1. Sn3S2Se4 in Cm: MACE-MPA-0 (machine-learned potential) (remark: doubtful: it includes the strain energy of another functional's geometry) formation energy -0.34 eV/atom
2. TiWCN in P3m1, (11-20) surface, 5.7 Å film: PET-MAD-S 1.6 (machine-learned potential) surface energy 3.40 J/m2
3. AgCuNiAl in F-43m, germanium atom occupying an aluminum lattice site, 1 in 8: PET-OMAD-S (machine-learned potential) substitution energy 0.74 eV
4. TiV3Co2Pd2Si4 in Pm: GGA-PBEsol formation energy -0.67 eV/atom
5. GaAlN2 in Cm, (010) surface, 7.9 Å film: PBE+D3 ionization potential 5.62 eV
6. hafnium ditelluride (HfTe2) in Fd-3m: r²SCAN lattice constant a 11.54 Å
7. PtSTe in P3m1, Sb substituting for Te, 1 in 9: GGA-PBEsol substitution energy -0.23 eV
8. CsHClF in Ima2, (010) surface, 3.4 Å film: LDA calculated band gap 4.81 eV
9. B1 magnesium sulfide: GGA-PBE calculated smallest direct gap 3.619 eV
10. Ga3AlIn2N6 in P31m: GGA-PBEsol hole mass (harmonic mean over directions) 0.377 m_e, shear modulus (Hill average) 85.45 GPa, Young's modulus (Hill average) 219.6 GPa, elastic constant C11 293.6 GPa, elastic constant C12 121.0 GPa
11. vanadium disulfide (VS2) in P4_2/mnm, (100) surface, 11.3 Å film: GGA-PBE density of states within about 0.2 eV of the Fermi level 0.805 states/eV per atom
12. CdZnSSe in P3m1, chlorine atom occupying a selenium lattice site, 1 in 9: GGA-PBEsol calculated widest gap near the Fermi level 0.653 eV, calculated gap between filled and empty levels 0.000 eV [measured: Cd0.5Zn0.5S0.5Se0.5 (wurtzite, P63mc): band gap 2.43 eV (film, 300 K, optical transmission)]
13. beta-silicon nitride in P6_3/m, neutral nitrogen vacancy (site 1 of 2), 28-atom cell, N-rich: r²SCAN+D4 (remark: doubtful: it includes the strain energy of another functional's geometry) formation energy 6.17 eV
14. scrutinyite-type tin dioxide, (001) surface, 7.9 Å film: LDA (remark: doubtful: it includes the strain energy of another functional's geometry) surface energy 1.83 J/m2
15. rock salt scandium monoselenide in Fm-3m: GGA-PBEsol formation energy -1.68 eV/atom
16. gallium(II) sulfide (GaS) in R-3m, carbon atom occupying a gallium lattice site, 7.14% C: r²SCAN+D3(BJ) lattice constant a 3.559 Å, lattice constant c 22.98 Å, mean distance from the doped site to its 4 nearest neighbours 2.012 Å, change in volume per atom -2.584 %
17. Bi4AsTe4Cl in C2/m, two-dimensional crystal, 2 layers: PBE+D3(BJ) electron affinity 4.70 eV
18. InGa5Al2P6Sb2 in Fmm2: GGA-PBEsol volume 22.7 Å³/atom
19. hexagonal-diamond germanium, (10-10) surface, 10.4 Å film, hydrogen-capped: GGA-PBEsol ionization potential 4.28 eV
20. WGeSi in Fmm2, (010) surface, 7.0 Å film: MACE-MPA-0 (machine-learned potential) surface energy 1.48 J/m2
21. LuLaTe6 in Amm2: PET-MAD-S 1.6 (machine-learned potential) (remark: doubtful: it includes the strain energy of another functional's geometry) formation energy -1.07 eV/atom
22. hcp cadmium, (10-11) surface, 7.1 Å film: LDA (remark: doubtful: the cells may differ in a second way, such as a distortion that only some of them made, so their differences needn't come from the stated change) density of states within about 0.2 eV of the Fermi level 0.392 states/eV per atom
23. AgGaTe2 in I-42d: r²SCAN lattice constant a 6.399 Å, lattice constant c 12.02 Å [measured: a = 6.301, c = 11.96 Å (chalcopyrite, 298 K)]
24. La2Pt3AuSi4 in C2, germanium atom occupying a silicon lattice site (site 1 of 2), 1 in 12: r²SCAN+D3(BJ) density of states within about 0.4 eV of the Fermi level 0.376 states/eV per atom